Calculated properties

[GW (G0W0@PBE)] Ba2YNbO6 (Fm-3m): calculated band gap = 4.49 eV; vs measured: band gap 3.8 eV (powder, diffuse reflectance)
[DFT-LDA] Ni2In-type MnCoSi (P63/mmc), on the lattice of MnCoGe: net magnetic moment = 0.84 μB/atom
[GGA-PBEsol] Co2Pt2GeSi3 (Pm): lattice constant a = 5.262 Å, lattice constant b = 3.448 Å, lattice constant c = 5.921 Å, density = 10.28 g/cm³, mean distance to the nearest neighbour = 2.313 Å, β of the conventional cell = 90.68 °
[PET-OMAD-S (machine-learned potential)] Hf2TiC3 (P-3m1), (0001)-plane biaxial strain: +1.5%: volume = 11.7 Å³/atom
[GGA-PBEsol] As (R-3m): lattice constant a = 3.800 Å, lattice constant c = 4.687 Å, density = 6.366 g/cm³, mean distance to the nearest neighbour = 2.694 Å; vs measured: As (gray arsenic (α), R-3m): density 5.73 g/cm³
[r²SCAN] skutterudite NiAs3: density of states within about 0.4 eV of the Fermi level = 0.465 states/eV per atom
[GGA-PBE] ordered Hf0.5Zr0.5Si4C5 (Cm): calculated smallest direct gap = 0.773 eV
[MACE-MPA-0 (machine-learned potential)] TiGeSiO6 (P2): formation energy = -2.63 eV/atom
[DFT-LDA] ordered Cd0.8Hg0.2S (Imm2), +3% (001) biaxial strain, out-of-plane dimension fixed: mean electron effective mass = 0.05 m_e
[MACE-MPA-0 (machine-learned potential)] anti-Ruddlesden-Popper Ba4Sb2O (I4/mmm), uniaxial [110] strain of +1.5%: volume = 37.5 Å³/atom; vs measured: unstrained Ba4Sb2O (I4/mmm): volume 33.55 Å³/atom (diffraction)
[GFN1-xTB (tight binding)] GeSi2 (Cm), uniaxial [001] strain of +1.5% (remark: doubtful: the gap is so narrow that the bands may be inverted): hole mass (harmonic mean over directions) = 0.261 m_e
[GGA-PBE] ordered Ge0.3Si0.7 (R3m), (0001)-plane biaxial strain: +3%: lattice constant a = 4.038 Å, lattice constant c = 47.50 Å, density = 3.078 g/cm³, mean distance to the nearest neighbour = 2.405 Å, shortest distance from Si to its first shell of neighbours = 2.367 Å, longest distance from Si to its first shell of neighbours = 2.460 Å
[GGA-PBEsol] BiSBr, free-standing 2D crystal, biaxial in-plane strain ε = +0.75% (remark: doubtful): hole mass (harmonic mean over directions) = 0.279 m_e
[r²SCAN] fcc Ir (Fm-3m): density of states within about 0.2 eV of the Fermi level = 0.904 states/eV per atom, mean Fermi velocity = 7.981 10⁵ m/s, shear modulus (Hill average) = 238.2 GPa, Young's modulus (Hill average) = 590.6 GPa, elastic constant C11 = 634.3 GPa, elastic constant C12 = 249.6 GPa; vs measured: shear modulus 210 GPa (fcc), Young's modulus 527 GPa (dynamic), C11 600 GPa (fcc, 298 K, adiabatic), C12 242 GPa (single crystal, 300 K)
[GGA-PBEsol] SiTiN (Pmn21): spin polarisation near the Fermi level = -13.46 %, largest spin moment on one atom = 0.397 μB, Drude plasma energy (mean over directions) = 2.670 eV, resistivity times mean free path, ρλ (mean over directions) = 16.04 10⁻¹⁶ Ω m²
[r²SCAN+rVV10] MgHf2Nb (Pmm2): density of states within about 0.4 eV of the Fermi level = 0.930 states/eV per atom